RPBE predicts that hübnerite (manganese tungstate) has a calculated band gap of 1.63 eV. DD-r2SCANH with spin-orbit coupling gives tetragonal CsAuCl<sub>3</sub> perovskite (I4/mmm, tetragonal) (structure from r2SCAN with the rVV10 vdW correction) a calculated band gap of 0.93 eV. HSEsol gives demicheleite-(I) (BiSI) a calculated band gap of 2.45 eV. As measured, it has an optical gap of 1.64 eV (optical absorption). QSGW gives Si-I (r2SCAN-optimized structure) a calculated band gap of 1.45 eV. In the lab, it shows a band gap of 1.11 eV (300 K). HSE06 gives Ba2ZnV2O8 (P21/c) (on the r2SCAN structure) a calculated band gap of 5.15 eV. G0W0@r2SCAN predicts that matlockite-type BiOBr (structure from r2SCAN with the rVV10 vdW correction) has a calculated band gap of 3.53 eV. When BiOBr (P4/nmm) is measured, the band gap is 2.65 eV (powder, diffuse-reflectance absorption edge). r2SCAN with spin-orbit coupling gives AgCd2GaS4 (Pmn21) (on the r2SCAN structure) a calculated band gap of 1.58 eV. Experimentally, it has an optical gap of 2.15 eV (orthorhombic, 300 K). G0W0@r2SCAN+U predicts that A-type Ce<sub>2</sub>O<sub>3</sub> (geometry optimized at the r²SCAN+U level) has a calculated band gap of 1.99 eV. In the lab, it shows an optical gap of 2.4 eV (at an unstated temperature, on a single crystal).